- SnSi2O6 [C222], on the lattice of Si2GeO6: GGA-PBEsol calculated lowest direct band-gap energy E$_{dir}$ 3.377 eV
- Mg2Cd2ZnS5 [R3m], on the lattice of Mg2Cd2ZnSe5: HSE calculated lowest direct band-gap energy E$_{dir}$ 2.071 eV
- Pb$_2$SnSi$_{13}$ [P$\bar{4}$2m, no. 111], (001) biaxial strain, ε = +2.4%: M06-SX calculated lowest direct band-gap energy E$_{dir}$ 0.296 eV
- C$_{18}$H$_{14}$O$_2$Se$_2$ [P$\bar{1}$, no. 2], 1 GPa: HSEsol calculated lowest direct band-gap energy E$_{dir}$ 1.374 eV
- α-quartz GeO2 [P3121], +1.5% uniaxial strain along [1-100], other dimensions held: HSE calculated lowest direct band-gap energy E$_{dir}$ 5.594 eV [measured: unstrained GeO2 (hexagonal, quartz type, P3121): band gap = 6.6 eV]
- C$_{16}$H$_6$S$_6$ [C2/c, no. 15], 3 GPa: DD-r2SCANH calculated lowest direct band-gap energy E$_{dir}$ 2.520 eV
- C$_{12}$H$_4$F$_4$Br$_2$O$_2$ [P$\bar{1}$, no. 2]: HISS calculated lowest direct band-gap energy E$_{dir}$ 2.867 eV
- CS$_{14}$ [R$\bar{3}$m, no. 166], 4.5 GPa: r2SCAN+D3(BJ) calculated lowest direct band-gap energy E$_{dir}$ 2.473 eV
- CuHg2AlSe4 [Cm], +1% uniaxial strain along [001]: HSE calculated lowest direct band-gap energy E$_{dir}$ 0.605 eV
- NaHgSe [C2/m], -1% uniaxial strain along [001]: r²SCAN calculated lowest direct band-gap energy E$_{dir}$ 1.631 eV
- wurtzite-stannite CdCu$_2$SiS$_4$: HSE12 calculated lowest direct band-gap energy E$_{dir}$ 2.773 eV, median of the energy distribution of optical transitions 7.393 eV [measured: band gap = 2.45 eV (orthorhombic)]
- ZrCdN$_2$ [I4$_1$/amd, no. 141]: AM05 calculated lowest direct band-gap energy E$_{dir}$ 1.547 eV
- C$_4$Cl$_6$Ge$_2$O$_4$Ru [P2$_1$/c, no. 14]: HSEsol calculated lowest direct band-gap energy E$_{dir}$ 4.384 eV
- SnS$_2$ [R$\bar{3}$m, no. 166], (10$\bar{1}$0) biaxial strain, ε = +1%: HSE06+D3(BJ) calculated lowest direct band-gap energy E$_{dir}$ 2.525 eV [measured: unstrained SnS2 (P-3m1): smallest direct gap = 2.88 eV (optical measurement)]
- Zn$_3$MgS$_2$Se$_2$ [R3m, no. 160]: M08-HX calculated lowest direct band-gap energy E$_{dir}$ 5.023 eV
- SnZrS$_2$Se$_2$ [P3m1, no. 156], (0001) biaxial strain, ε = +2.4%: r2SCAN+D3(BJ) calculated lowest direct band-gap energy E$_{dir}$ 1.509 eV